Simulation summary

When orthorhombic Na2YTe2F (Cmmm) is calculated with WC, the polycrystalline shear wave velocity is 2.229 km s⁻¹ and the Debye temperature ΘD from the average sound velocity is 243.6 K.
When orthorhombic In2GaP3 (Imm2) is calculated with DFT-LDA, the polycrystalline shear wave velocity is 2.891 km s⁻¹ and the Debye temperature ΘD from the average sound velocity is 337.3 K.
We ran MACE-MPA-0 (machine-learned potential) on hexagonal NbMo3N4 (P-6m2) (ordering with P-6m2 symmetry, 12% of pairs unlike) and found that its polycrystalline shear wave velocity is 4.588 km s⁻¹ and its Debye temperature ΘD from the average sound velocity is 702.0 K.
We ran DFT (PBE) on GeSi3O8 (P2/m) (on the lattice of SnSi3O8) and found that its polycrystalline shear wave velocity is 5.749 km s⁻¹ and its Debye temperature ΘD from the average sound velocity is 902.7 K.
Experimentally, AlP (F-43m) has a Debye temperature of 687 K (300 K). When wurtzite AlP (P63mc) is calculated with GFN1-xTB (tight binding), the polycrystalline shear wave velocity is 4.075 km s⁻¹ and the Debye temperature ΘD from the average sound velocity is 485.5 K.
When orthorhombic In3P2As (Imm2) is calculated with DFT (PBEsol), the polycrystalline shear wave velocity is 2.446 km s⁻¹ and the Debye temperature ΘD from the average sound velocity is 273.4 K.
When orthorhombic TiMo (Cmmm) is calculated with DFT (PBE), the polycrystalline shear wave velocity is 2.387 km s⁻¹ and the Debye temperature ΘD from the average sound velocity is 319.0 K.
When monoclinic InGaAlN3 (Cm) is calculated with DFT (PBEsol), the polycrystalline shear wave velocity is 3.934 km s⁻¹ and the Debye temperature ΘD from the average sound velocity is 566.0 K.
When orthorhombic AgCuAl2 (Pmm2) is calculated with DFT (PBE), the polycrystalline shear wave velocity is 2.390 km s⁻¹ and the Debye temperature ΘD from the average sound velocity is 321.6 K.
We ran vdW-DF2 on tetragonal Al3P2As (I-4m2) and found that its polycrystalline shear wave velocity is 4.133 km s⁻¹ and its Debye temperature ΘD from the average sound velocity is 478.4 K.
Experiment gives RbI (Fm-3m) a transverse speed of sound of 1.198 km/s (298 K). Experiment gives RbI (NaCl structure, Fm-3m) a Debye temperature of 107.8 K (from elastic constants, near 0 K). When CsCl-type RbI (Pm-3m) is calculated with MS2 (remark: doubtful: the smearing may have much effect on the result), the polycrystalline shear wave velocity is 1.227 km s⁻¹ and the Debye temperature ΘD from the average sound velocity is 116.0 K.
We ran DFT (PBEsol) on Ga3PAsSb (Imm2) and found that its polycrystalline shear wave velocity is 2.801 km s⁻¹ and its Debye temperature ΘD from the average sound velocity is 322.7 K.